DFT results

| Formula | Space group | System | Functional | Remark | Result | experimental value |
|---|---|---|---|---|---|---|
| Ge3O8Si | R-3, No. 148 | uniaxially strained by +1.6% along [1-100], zero transverse strain | rigid-ion Morse (force field) | - | strain energy 2.998 meV/atom; uniaxial normal stress (compression negative) 6.637 GPa | - |
| lead germanide PbGe4 | I-4m2, No. 119 | biaxial ε_∥ = +1.2%, (001) plane | SevenNet-l3i5 (machine-learned potential) | - | strain energy 1.525 meV/atom; mean in-plane normal stress in the tension-positive convention 0.737 GPa | - |
| BiSbSTe2 | - | sheet, -1% biaxial strain in its plane | DFT (PBE) | - | mean nearest-neighbour (NN) spacing 2.966 angstrom; geometric thickness (center to center of the outermost atoms) 7.102 angstrom; d_min(Bi–first shell) 2.974 angstrom; largest Bi–ligand distance in the first coordination shell 3.055 angstrom | - |
| C4Pb4PtSn | P3m1, No. 156 | - | PET-OMat-S (machine-learned potential) | - | mean atomic volume 20.2 Å³ per atom | - |
| ilmenite-type MnO3Sn | R-3, No. 148 | [1-100] axis strained uniaxially by +0.75% | PET-OMat-S (machine-learned potential) | - | mean atomic volume 12.6 Å³ per atom | unstrained MnO3Sn (R-3): volume 12.02 Å³/atom (diffraction) |
| NiCu2 intermetallic | I4/mmm, No. 139 | - | DFT (PBE) | - | ΔH_f 0.02 eV atom⁻¹ | - |
| lithium aluminum sulfide LiAlS2 | P3m1, No. 156 | - | SevenNet-l3i5 (machine-learned potential) | - | bulk modulus B 23 GPa | - |
| lead cadmium sulfide PbCdS2 | Cm, No. 8 | - | DFT (PBEsol) | - | mean atomic volume 28.0 Å³ per atom | - |
| BiLaOS2 | - | two-dimensional (2D) nanosheet, biaxial strain ε_∥ = +0.8% | HSE06@PBE | - | electron affinity (EA) 4.27 eV | - |
| SrMg2 intermetallic | I4/mmm, No. 139 | - | DFT (PBE) | - | ΔH_f -0.02 eV atom⁻¹ | SrMg2 (Laves phase, P63/mmc): formation enthalpy -21.3 kJ/mol |
| Al5As2P3 | Imm2, No. 44 | - | DFT (PBE) | doubtful | electron band mass 0.32 m_0 | - |
| CaSrTi2O6 | Amm2 | -1% biaxial strain in the (001) plane | DFT (r2SCAN) | - | mean atomic volume 11.6 Å³ per atom | - |
| CsBiSeTe | Pmm2 | - | DFT (PBEsol) | - | ΔH_f -0.40 eV atom⁻¹ | - |
| zirconium tin sulfide ZrSnS4 | - | two-dimensional (2D) nanosheet, fixed ZrSnSe4 cell | DFT (r2SCAN) | - | ionization energy 7.03 eV | - |
| SSe3SnZr | - | two-dimensional (2D) nanosheet, uniaxial strain of +3.6% parallel to the shortest primitive vector | vdW-DF-C09 | doubtful | vacuum work function 6.06 eV | - |
| L12 FeNi3 | Pm-3m | - | PET-OMat-S (machine-learned potential) | - | ΔH_f -0.09 eV atom⁻¹ | - |